[revPBE] 2H-SiC, +2.4% uniaxial strain along [0001]: mean atomic volume = 10.9 A^3/atom [observed: unstrained SiC (P63mc): volume 10.34 Å³/atom (diffraction)]